Calculated properties

Task: estimate the HSE06 result for a neutral vacant selenium site (site 2 of 2) in ordered CdSe0.6Te0.4 in I-4m2 (simulation box of 30 atoms).
Answer: calculated largest energy gap near the Fermi level 1.774 eV and calculated HOMO-LUMO gap 1.774 eV
In the lab, CdSe0.6Te0.4 (hexagonal, P63mc) shows a band gap of 1.55 eV (film, optical absorption).

Task: estimate the RS-DDH result for a hydrogen-on-oxygen substitution (1-fold site) in shcherbinaite (vanadium(V) oxide) (1 out of 20).
Answer: calculated largest energy gap near the Fermi level 1.798 eV, calculated HOMO-LUMO gap 1.078 eV, net spin magnetization integrated over the cell 1 Bohr magnetons and maximum site-projected spin moment 0.464 Bohr magnetons
When undoped V2O5 (Pmmn) is measured, the band gap is 2.23 eV.

Task: estimate the HSE06 result for a gallium-on-silver substitution (site 1 of 2) in silver tetrathiophosphate in Pmn2_1 (1 out of 12).
Answer: calculated largest energy gap near the Fermi level 2.597 eV and calculated HOMO-LUMO gap 2.597 eV
In the lab, undoped Ag3PS4 (Pmn21) shows an optical gap of 2.43 eV (at room temperature, by diffuse reflectance).

Q: What does DD-RSH-CAM give for a molybdenum-on-gallium substitution in gallium(III) arsenide (1 out of 16)?
A: The calculated largest energy gap near the Fermi level is 0.802 eV, the calculated HOMO-LUMO gap is 0.000 eV, the net spin magnetization integrated over the cell is 1 Bohr magnetons and the maximum site-projected spin moment is 0.999 Bohr magnetons.
In experiments on undoped GaAs (zincblende, F-43m), the band gap is 1.42 eV (300 K, spectroscopic ellipsometry).

Q: What does r²SCAN+D3(BJ) give for MgCdZn4S6 in P3m1?
A: The calculated largest energy gap near the Fermi level is 2.217 eV and the calculated HOMO-LUMO gap is 2.217 eV.

Task: estimate the HSE06 result for Cd3Hg2ZnS6 in P3m1.
Answer: calculated largest energy gap near the Fermi level 1.278 eV and calculated HOMO-LUMO gap 1.278 eV

Q: What does HSE06 give for a niobium-on-calcium substitution in davemaoite (calcium metasilicate) in Pm-3m (1 out of 8)?
A: The calculated largest energy gap near the Fermi level is 3.427 eV, the calculated HOMO-LUMO gap is 1.353 eV, the net spin magnetization integrated over the cell is 3 Bohr magnetons and the maximum site-projected spin moment is 2.310 Bohr magnetons.

Q: What does r²SCAN+rVV10 give for InGa3PAs3 in P1?
A: The calculated largest energy gap near the Fermi level is 0.703 eV and the calculated HOMO-LUMO gap is 0.703 eV.

Q: What does DSH give for SrCa3O4 in Pm-3m?
A: The calculated largest energy gap near the Fermi level is 6.852 eV and the calculated HOMO-LUMO gap is 6.852 eV.

Task: estimate the AM05 result for a nanosheet of ZrSnS4.
Answer: calculated largest energy gap near the Fermi level 0.237 eV and calculated HOMO-LUMO gap 0.237 eV

Task: estimate the r²SCANh result for neutral gallium on the arsenic site (site 6 of 6) in GaAl6As6Sb in R3m (simulation box of 42 atoms) (remark: doubtful: the moment doesn't fit the electron count, so bands are partly filled on this k-mesh).
Answer: calculated largest energy gap near the Fermi level 0.270 eV, calculated HOMO-LUMO gap 0.000 eV, net spin magnetization integrated over the cell 0.999 Bohr magnetons and maximum site-projected spin moment 0.115 Bohr magnetons

Q: What does r²SCAN+D3(BJ)-ATM give for a molybdenum-on-silicon substitution in stannite-type Cu2HgSiTe4 (1 out of 5)?
A: The calculated largest energy gap near the Fermi level is 0.457 eV and the calculated HOMO-LUMO gap is 0.457 eV.

Task: estimate the WC result for a phosphorus-on-oxygen substitution (4-fold site) in MgCuVO4 in Cmcm (1 out of 16) (remark: doubtful: the moment doesn't fit the electron count, so bands are partly filled on this k-mesh).
Answer: calculated largest energy gap near the Fermi level 0.895 eV and calculated HOMO-LUMO gap 0.000 eV

Task: estimate the PBEsol result for a neutral Cs-on-Rb antisite in CsRbH2 in Cmmm (under +1.2% of biaxial strain in the (110) plane, 32-atom cell).
Answer: calculated largest energy gap near the Fermi level 2.331 eV and calculated HOMO-LUMO gap 2.331 eV

Task: estimate the optB86b-vdW result for a lead-on-indium substitution (site 1 of 2) in Y3Sc3In2N8 in Pm (1 out of 4).
Answer: calculated largest energy gap near the Fermi level 0.365 eV and calculated HOMO-LUMO gap 0.000 eV

Q: What does HSE12 give for a neutral vacant cadmium site in a sheet of cadmium(II) iodide (simulation box of 36 atoms) (remark: doubtful: the run may have ended in a false, metastable or unconverged electronic or spin state)?
A: The calculated largest energy gap near the Fermi level is 2.122 eV and the maximum site-projected spin moment is 0.219 Bohr magnetons.